Computed values

Task: estimate the DFT-r2SCAN result for tetragonal intermetallic Na2PdSn2 (I4_1/amd, tetragonal).
Answer: volume 23 Å³ per atom

Q: What does DFT-r2SCAN give for La2CuSi3 (P-6m2)?
A: The volume is 21 Å³ per atom.

Task: estimate the DFT-r2SCAN result for Y2CO (R-3m).
Answer: volume 15 Å³ per atom

Q: What does DFT-r2SCAN give for cubic intermetallic ThPtBe (P2_13, cubic)?
A: The volume is 20 Å³ per atom.

In the lab, InBi (P4/nmm) shows a volume of 29.88 Å³/atom (diffraction).
Q: What does DFT-PBEsol give for tetragonal indium monobismuthide (P4/nmm, tetragonal)?
A: The volume is 29 Å³ per atom.

Task: estimate the DFT-r2SCAN result for SrMgIn6 (Fm-3m).
Answer: volume 26 Å³ per atom

In experiments on SnF2 (P212121), the volume is 18.11 Å³/atom (diffraction).
Q: What does r2SCAN+rVV10 give for beta-SnF2 (P212121)?
A: The volume is 17 Å³ per atom.

Q: What does optB86b-vdW give for PdBr2F (Immm)?
A: The volume is 22 Å³ per atom.

Task: estimate the r2SCAN+rVV10 result for trigonal LiSc2Cu3P4 (lithium scandium copper phosphide) (P3m1, trigonal).
Answer: volume 15 Å³ per atom

Q: What does r2SCAN+rVV10 give for rhombohedral Nb2CSe2 (R-3m, rhombohedral)?
A: The volume is 18 Å³ per atom.

Q: What does DFT-r2SCAN give for trigonal K2Pb2Si2O7 (P-3m1, trigonal)?
A: The volume is 16 Å³ per atom.

Q: What does DFT-r2SCAN give for cubic intermetallic SrBi7 (Pm-3m, cubic)?
A: The volume is 36 Å³ per atom.

Q: What does DFT-r2SCAN give for rhombohedral Bi4Ni3Se3 (bismuth nickel selenide) (R-3m, rhombohedral)?
A: The volume is 24 Å³ per atom.

Task: estimate the r2SCAN+rVV10 result for double perovskite Cs2AgAsCl6.
Answer: volume 28 Å³ per atom

Task: estimate the DFT-r2SCAN result for cubic intermetallic ScRh6Ir (Fm-3m, cubic).
Answer: volume 14 Å³ per atom

Task: estimate the r2SCANh result for Ge2BiP3 (Pnma).
Answer: volume 25 Å³ per atom